bond-order (force field) predicts that Cd2TeSe [Cm] (+1.5% uniaxial strain along [010]) has a strain energy of 1.107 meV per atom and a uniaxial stress (tension positive) of 0.758 GPa.

PBEsol predicts that Al4CuAu [Cccm, #66] (ε_[100] = -2.4%, uniaxial) has a mean density of states in a window of roughly ±0.4 eV centred on E_F of 0.337 states/eV per atom, a strain energy of 5.145 meV per atom and a uniaxial stress (tension positive) of -4.981 GPa.

WC predicts that SnZnAs2 [P-4m2, #115] (remark: doubtful: it includes the strain energy of another functional's geometry) has an energy relative to the P3m1 phase of -43.39 meV per atom.

SevenNet-0 (machine-learned potential) predicts that FeCdBaH6 [F-43m, #216] has a lowest zone-center optical phonon frequency (negative if imaginary) of -460.6 1/cm.

PBEsol predicts that Cu2ZrP2 [P-3m1] (+2.4% uniaxial strain along [0001], other dimensions held) has an average distance from each atom to its closest neighbor of 2.362 Å, a smallest first-neighbour distance of copper of 2.282 Å and a longest Cu bond length in the first coordination shell of 2.409 Å.

PBEsol gives Chevrel-phase Mo6LiSe8 [R-3, #148] (under biaxial strain of -4.5% in the (0001) plane) (remark: doubtful) a smallest first-neighbour distance of selenium of 2.511 Å.

WC predicts that a nanosheet of ReMo2S5Se (remark: doubtful) has a vacuum work function of 4.43 eV.

PET-OMat-S (machine-learned potential) gives NiAs-type VP [P63/mmc] an E_form of -0.84 eV per atom. In the lab, it shows a formation enthalpy of -255.2 kJ/mol (298 K).

PBEsol gives NiIr2Fe [P-6m2, #187] a net spin moment of 0.36 Bohr magnetons per atom.

r²SCAN+D3(BJ) gives MoZrS4 [Cm, #8] a V/N of 19.7 Å3/atom.

rev-vdW-DF2 predicts that CrS2 [Fd-3m, #227] (R-3m before relaxation) has an E_form of -0.66 eV per atom.

LAK gives ZrHfLaNaO6 [F-43m, #216] (remark: doubtful: it includes the strain energy of another functional's geometry) an E_form of -3.49 eV per atom.

PET-OMAD-S+D3(BJ) (machine-learned potential) gives ordered MoS0.5Se1.5 [Imm2, #44] (under biaxial strain of +1% in the (010) plane) a V/N of 18.4 Å3/atom.

PET-OMAD-S (machine-learned potential) gives In2B3N3P2 [Cm, #8] (external pressure of 5 GPa) a V/N of 11.2 Å3/atom.

PBEsol predicts that Ga4PAs2Sb [R3m, #160] (remark: doubtful) has a mean density of states in a window of roughly ±0.2 eV centred on E_F of 0.025 states/eV per atom.

r2SCAN predicts that Sn4CuAg11 [Fmm2, #42] (under biaxial strain of +3% in the (010) plane) has a V/N of 19.1 Å3/atom.

HSE06 predicts that Na3GaF6 [Fm-3m] (on the lattice of Na3InF6) has a calculated energy gap of 7.26 eV.

r2SCAN predicts that Pd (under biaxial strain of -2% in the (110) plane) has a mean density of states in a window of roughly ±0.2 eV centred on E_F of 1.968 states/eV per atom, an average band velocity magnitude at E_F of 3.058 10⁵ m/s, a strain energy of 7.482 meV per atom and a mean biaxial stress (tension positive) of -4.059 GPa.

r2SCAN predicts that wurtzite AlAs [P6_3mc, #186] has a V/N of 22.9 Å3/atom. Experiment gives AlAs (F-43m) a volume of 22.67 Å³/atom (diffraction).

LDA predicts that layered perovskite MoSr2O4 (keeping the Sr2SnO4 lattice) has a net spin moment of 0.14 Bohr magnetons per atom.

PBEsol gives TiTa5Al2C4 [P3m1] (-1.6% uniaxial strain along [11-20]) a mean density of states in a window of roughly ±0.4 eV centred on E_F of 0.273 states/eV per atom.

rigid-ion Morse (force field) gives Ti2SrBaO6 [I4mm, #107] (ε_[100] = +3%, uniaxial) (remark: doubtful) a V/N of 12.7 Å3/atom.

PBE predicts that MoV2TaO6 [R3, #146] (ε_[0001] = +0.5%, uniaxial) has a mean density of states in a window of roughly ±0.2 eV centred on E_F of 0.440 states/eV per atom, a DOS spin polarization near E_F of 75.10 %, a maximum spin magnetic moment on a single atom of 1.469 μ_B, a strain energy of 0.117 meV per atom and a uniaxial stress (tension positive) of 1.077 GPa.

SevenNet-l3i5 (machine-learned potential) predicts that Mo3Ta3C2N [P3, #143] has a Hill shear modulus of 82.20 GPa, a VRH Young's modulus of 222.1 GPa, a c11 of 346.1 GPa, a c12 of 194.1 GPa, a c13 of 203.1 GPa and a c33 of 343.6 GPa.